DFT results

sodium antimonate (Cmcm, #63) by MACE-MPA-0+D3(BJ) (machine-learned potential) -> formation energy -1.82 eV/atom
Ge4SnO5 (I4) by DFT (r2SCAN) -> atomic volume 15.5 Å³/atom
UPtGa₅ (P4/mmm, #123) by MS0 (remark: doubtful) -> largest atomic spin magnetic moment 0.697 μB [measured: ordered moment 0.24 μB (for U, neutron diffraction)]
PuB₂C (R-3m, #166), (10-10) plane strained biaxially by +1.5% by PET-OMat-S (machine-learned potential) -> energy relative to the unstrained structure 5.316 meV per atom, mean biaxial stress (tension positive) 4.876 GPa
Mg₂AgGaSeO₃ (Cm, #8) by DFT (r2SCAN) -> effective mass of electrons 0.22 m0
TlSnSbBr₆ (P312, #149), fixed TlGeSbBr₆ cell by hybrid DFT (HSE06) -> computed E_gap 2.47 eV
Y₂ScBiS₆ (C2/m, #12) by DFT-PBEsol -> atomic volume 21.7 Å³/atom
C₁₈H₄I₄N₄S₄ (P-1, #2), at a pressure of 4 GPa by rVV10 (remark: doubtful) -> effective mass of electrons 0.83 m0